{"formula": "orthorhombic BaHfO7Ti2", "sg": "Imma, no. 74", "case": "pressure: 12 GPa", "xc": "MACE-MPA-0 (machine-learned potential)", "volume [Å³ per atom]": 12}
{"formula": "orthorhombic FK2Te2Y", "sg": "Cmmm, no. 65", "xc": "GGA-PBEsol", "volume [Å³ per atom]": 30}
{"formula": "fluorite-type CoSi2", "sg": "Fm-3m, no. 225", "case": "+0.8% biaxial strain parallel to (001)", "experiment": "unstrained CoSi2 (Fm-3m): volume = 12.87 Å³/atom (diffraction)", "xc": "MACE-MPA-0 (machine-learned potential)", "volume [Å³ per atom]": 13}
{"formula": "monoclinic Ge3Si2Sn", "sg": "Cm, no. 8", "case": "ordered variant in Imm2", "xc": "revPBE", "volume [Å³ per atom]": 25}
{"formula": "MnP-type PdSi", "sg": "Pnma, no. 62", "experiment": "volume = 14.65 Å³/atom (diffraction)", "xc": "GGA-PBE", "volume [Å³ per atom]": 15}
{"formula": "rhombohedral Si9Sn", "sg": "R3m, no. 160", "xc": "GGA-PBE", "volume [Å³ per atom]": 22}
{"formula": "cubic Laves phase Ir2La", "experiment": "volume = 18.92 Å³/atom (diffraction)", "xc": "PET-OMAD-S (machine-learned potential)", "volume [Å³ per atom]": 19}
{"formula": "cubic Au4FN", "sg": "P-43m, no. 215", "xc": "PET-MAD-S 1.6 (machine-learned potential)", "volume [Å³ per atom]": 19}
{"formula": "HgB2TiO6", "sg": "R-3", "case": "-0.75% biaxial strain in the (0001) plane", "xc": "MACE-MPA-0 (machine-learned potential)", "volume [Å³ per atom]": 11}
{"formula": "tetragonal Cd2MgO6Sn3", "sg": "P4mm, no. 99", "case": "pressure: 3 GPa", "xc": "rev-vdW-DF2", "volume [Å³ per atom]": 15}
{"formula": "orthorhombic La2O7Ti2", "sg": "Cmc21, no. 36", "experiment": "La2O7Ti2 (P21): volume = 12.65 Å³/atom (diffraction)", "xc": "SevenNet-0 (machine-learned potential)", "volume [Å³ per atom]": 13}
{"formula": "monoclinic AuCrO2", "sg": "C2/m, no. 12", "xc": "r²SCAN", "volume [Å³ per atom]": 12}
{"formula": "tetragonal O5SnW", "sg": "I4mm, no. 107", "case": "pressure: 20 GPa", "xc": "GGA-PBEsol", "volume [Å³ per atom]": 15}
{"formula": "ZrTiS4", "sg": "P21/m", "xc": "MACE-MPA-0+D3(BJ) (machine-learned potential)", "volume [Å³ per atom]": 19}
{"formula": "tetragonal Br2CuO2Sr2", "sg": "I4/mmm, no. 139", "case": "-2.4% biaxial strain parallel to (100)", "experiment": "unstrained Br2CuO2Sr2 (I4/mmm): volume = 19.50 Å³/atom (diffraction)", "xc": "PBE+D3(BJ)", "volume [Å³ per atom]": 19}
{"formula": "monoclinic Se4VZr", "sg": "Pc, no. 7", "xc": "SevenNet-l3i5 (machine-learned potential)", "remark": "doubtful: it relaxed to a cell whose proportions differ from the given one's by over 8%", "volume [Å³ per atom]": 21}